crystal; space group; system; theory; remark; V/N [A^3/atom]; measured
trigonal Hg4S2SeTe; #156; P3m1 atomic arrangement with 30% mixed pairs; PBEsol; -; 29; -
tetragonal zirconium oxide; -; under 1.5 GPa; LDA; -; 11; ZrO2 (P42/nmc) at ambient pressure: volume 11.16 Å³/atom (diffraction)
Cu2CoPtAl4; Cmmm; -; MACE-MPA-0 (machine-learned potential); doubtful: it relaxed to a cell whose proportions differ from the given one's by over 8%; 13; -
ScAl3C3; P63/mmc; -; PBE; -; 12; volume 11.68 Å³/atom (diffraction)